DFT results

LDA run on elemental silver (Ag) (space group Fm-3m), substitutional Pd impurity (PdAg), 1/27 substitution finished: cell length a = 3.998 angstrom, average distance from the dopant site to its 12 nearest neighbors = 2.816 angstrom, change in average atomic volume = -0.442 %
PBE run on Ti6BSn2 (space group P-62m) finished: cell length a = 7.160 angstrom, lattice parameter c = 3.446 angstrom
PBEsol run on LuScTa2O8 (space group P2), Ir substituting for Ta (IrTa) (site 1 of 2), 1/4 substitution finished: cell length a = 4.868 angstrom, b-axis lattice constant = 5.646 angstrom, lattice parameter c = 5.173 angstrom, average distance from the dopant site to its 6 nearest neighbors = 1.976 angstrom, change in average atomic volume = -0.518 %
PBE run on PTaC2, Sb substituting for P (SbP) (4-fold site) in a sheet, 1/8 substitution finished: cell length a = 3.223 angstrom, vertical distance between the top and bottom atoms = 9.331 angstrom, average distance from the dopant site to its 4 nearest neighbors = 2.179 angstrom, areal strain based on area per atom = 3.790 %
PBE+D3(BJ) run on SnSSe (space group P-3m1), Ta substituting for Sn (TaSn), (0001) biaxial strain ε_∥ = -0.8% (ordered-cell indexing), 25% Ta finished: cell length a = 3.725 angstrom, lattice parameter c = 11.70 angstrom, average distance from the dopant site to its 6 nearest neighbors = 2.596 angstrom, change in average atomic volume = -1.389 %
PBEsol run on SrCuP (space group P63/mmc) finished: cell length a = 4.059 angstrom, lattice parameter c = 8.433 angstrom [measured: a = 4.146, c = 8.376 Å (X-ray diffraction)]
PBEsol run on GaAl3O6 (space group R3), Er substituting for Al (ErAl) (site 3 of 3), 1/12 substitution finished: cell length a = 4.904 angstrom, lattice parameter c = 13.16 angstrom, average distance from the dopant site to its 6 nearest neighbors = 2.190 angstrom, change in average atomic volume = 3.263 %
PBEsol run on NiSiAs (space group F-43m), Sn substituting for Si, 1 in 8 finished: cell length a = 5.682 angstrom, average distance from the dopant site to its 4 nearest neighbors = 2.578 angstrom, change in average atomic volume = 2.942 %
PBE+D3(BJ) run on WMoS3Se (space group P3m1), Bi substituting for S (BiS) (site 2 of 3), dopant: Bi, 3.7% finished: cell length a = 3.188 angstrom, lattice parameter c = 12.44 angstrom, average distance from the dopant site to its 3 nearest neighbors = 2.829 angstrom, change in average atomic volume = 1.809 %
PBE run on wurtzite indium(III) antimonide finished: cell length a = 4.681 angstrom, lattice parameter c = 7.699 angstrom, volumetric mass density = 5.378 g cm⁻³, ⟨d_NN⟩ = 2.871 angstrom, shortest interatomic distance = 2.871 angstrom [measured: InSb (F-43m): density = 5.78 g/cm³ (300 K); InSb (P63mc): a = 4.571, c = 7.522 Å (nanostructure, X-ray diffraction)]
r²SCAN run on BaPtSi3 (space group I4mm), La substituting for Ba (LaBa), 1/5 substitution finished: cell length a = 4.415 angstrom, lattice parameter c = 9.963 angstrom, average distance from the dopant site to its 17 nearest neighbors = 3.333 angstrom, change in average atomic volume = -1.532 %
r²SCAN run on TaNbMo2Al12 (space group Pmmm), W substituting for Mo (WMo), 1/4 substitution finished: cell length a = 3.756 angstrom, b-axis lattice constant = 7.747 angstrom, lattice parameter c = 8.395 angstrom, average distance from the dopant site to its 12 nearest neighbors = 2.776 angstrom, change in average atomic volume = -0.044 %
PBE run on TaNb4CN4 (space group P-6m2), S substituting for N (SN) (next to 6 Nb), 1/16 substitution finished: cell length a = 2.995 angstrom, lattice parameter c = 14.53 angstrom, average distance from the dopant site to its 6 nearest neighbors = 2.361 angstrom, change in average atomic volume = 2.155 %
PBE+D3(BJ) run on MgZnCl4 (space group C2/m), biaxial ε_∥ = +1.6% in (100) ({0001} in hexagonal indices) finished: cell length a = 11.80 angstrom, b-axis lattice constant = 3.647 angstrom, lattice parameter c = 6.310 angstrom
PBEsol run on LuSi2TaO8 (space group I-4m2) finished: cell length a = 6.590 angstrom, lattice parameter c = 5.927 angstrom, volumetric mass density = 6.969 g cm⁻³, ⟨d_NN⟩ = 1.714 angstrom, avg. distance from Ta to its 8 NNs = 2.119 angstrom
r2SCAN+D3(BJ) run on 1T-tin(IV) selenide (space group P-3m1), I substituting for Se (ISe), 1/18 substitution finished: cell length a = 3.844 angstrom, lattice parameter c = 6.367 angstrom, average distance from the dopant site to its 3 nearest neighbors = 3.060 angstrom, change in average atomic volume = 3.534 %
PBE run on SnSi4C3Ge2 (space group Cm), B substituting for C (site 1 of 3), 16.7% B finished: cell length a = 12.95 angstrom, b-axis lattice constant = 3.206 angstrom, lattice parameter c = 9.412 angstrom, average distance from the dopant site to its 3 nearest neighbors = 1.964 angstrom, change in average atomic volume = 2.100 %
PBEsol run on MgCdSn2O6 (space group R3), N substituting for O (NO) (4-fold site), dopant: N, 16.7% finished: cell length a = 5.456 angstrom, lattice parameter c = 14.53 angstrom, average distance from the dopant site to its 4 nearest neighbors = 2.192 angstrom, change in average atomic volume = 1.986 %
PBE+D3(BJ) run on SbSeI (space group Pnma), Te substituting for I, 25% Te finished: cell length a = 8.630 angstrom, b-axis lattice constant = 4.009 angstrom, lattice parameter c = 10.42 angstrom, average distance from the dopant site to its 2 nearest neighbors = 2.952 angstrom, change in average atomic volume = -2.189 %
PBEsol run on Nb4V2C3N3 (space group C2/m) finished: cell length a = 10.12 angstrom, b-axis lattice constant = 3.075 angstrom, lattice parameter c = 8.660 angstrom, volumetric mass density = 7.538 g cm⁻³, ⟨d_NN⟩ = 2.104 angstrom, conventional unit-cell parameter β = 115.6 deg
PBEsol run on Ta5NbN6 (space group P-6) finished: cell length a = 5.182 angstrom, lattice parameter c = 5.790 angstrom
r²SCAN run on BiTaN2S (space group P-6m2), Si substituting for Bi, 1 in 6 finished: cell length a = 3.560 angstrom, lattice parameter c = 13.99 angstrom, average distance from the dopant site to its 3 nearest neighbors = 1.729 angstrom, change in average atomic volume = -1.728 %
PBEsol run on InGaBAs3 (space group P3m1) finished: cell length a = 3.890 angstrom, lattice parameter c = 9.763 angstrom
PBEsol run on WReO6 (space group Pmma), As substituting for O (AsO) (site 1 of 5), dopant: As, 8.33% finished: cell length a = 5.350 angstrom, b-axis lattice constant = 3.752 angstrom, lattice parameter c = 11.23 angstrom, average distance from the dopant site to its 2 nearest neighbors = 2.295 angstrom, change in average atomic volume = 4.272 %
PBE+D3(BJ) run on Sb2As2Se3Te3 (space group Cm), Bi substituting for Se (BiSe) (site 1 of 3), 1/9 substitution finished: cell length a = 6.960 angstrom, b-axis lattice constant = 4.039 angstrom, lattice parameter c = 19.28 angstrom, average distance from the dopant site to its 6 nearest neighbors = 2.976 angstrom, change in average atomic volume = 0.969 %
PBE run on GaAl3As4 (space group P2/m) finished: cell length a = 6.048 angstrom, b-axis lattice constant = 3.810 angstrom, lattice parameter c = 6.588 angstrom
PBEsol run on Pb3S2Se (space group I4/mmm), P substituting for S (PS), 1/10 substitution finished: cell length a = 4.219 angstrom, lattice parameter c = 17.83 angstrom, average distance from the dopant site to its 6 nearest neighbors = 2.894 angstrom, change in average atomic volume = -0.696 %
PBEsol run on RuNiAl2 (space group P4/mmm) finished: cell length a = 2.971 angstrom, lattice parameter c = 5.676 angstrom, volumetric mass density = 7.083 g cm⁻³, ⟨d_NN⟩ = 2.534 angstrom, shortest interatomic distance = 2.532 angstrom
r²SCAN run on Ba2TiNbO6 (space group P4/mmm) finished: cell length a = 5.722 angstrom, lattice parameter c = 4.059 angstrom
LDA run on Ti3V2Si3 (space group P63/mcm) finished: cell length a = 7.223 angstrom, lattice parameter c = 4.852 angstrom
PBE run on InAlNSb (space group P3m1) finished: cell length a = 3.940 angstrom, lattice parameter c = 6.609 angstrom, volumetric mass density = 5.188 g cm⁻³, ⟨d_NN⟩ = 2.175 angstrom, shortest interatomic distance = 1.872 angstrom
PBE run on ε-TiH2 (space group I4/mmm) finished: cell length a = 3.202 angstrom, lattice parameter c = 4.201 angstrom, volumetric mass density = 3.847 g cm⁻³, ⟨d_NN⟩ = 1.915 angstrom, shortest interatomic distance = 1.915 angstrom [measured: a = 4.44 Å (ε, face-centred tetragonal, face-centred tetragonal cell, cathodically formed hydride layer), density = 3.91 g/cm³ (face-centred tetragonal)]